compound; space group; system; functional; average volume per atom [Å^3/atom]; lab value
TiSe2; P63/mmc, No. 194; -; LDA; 20.4; TiSe2 (P-3m1): volume = 21.80 Å³/atom (diffraction)
CuAg3Al3; R3m, No. 160; -; PET-OMat-S (machine-learned potential); 16.2; -
Nb3VO8F4; Pmm2, No. 25; -; PET-MAD-S 1.6 (machine-learned potential); 14.7; -
La2Au6Tl; P-3m1, No. 164; -; HSE06; 23.1; -
TaAu5; P4/mmm, No. 123; uniaxial strain ε = -1.5% along [100]; EAM (force field); 17.3; -
1:2 ordered perovskite Ba3MgTa2O9; -; -; HSE06; 13.6; volume = 13.65 Å³/atom (diffraction)
Rh4Zn3Sn; I4/mmm, No. 139; -; LDA; 13.5; -
CsRbLi2Br4; Imm2; -; GGA-PBEsol; 32.1; -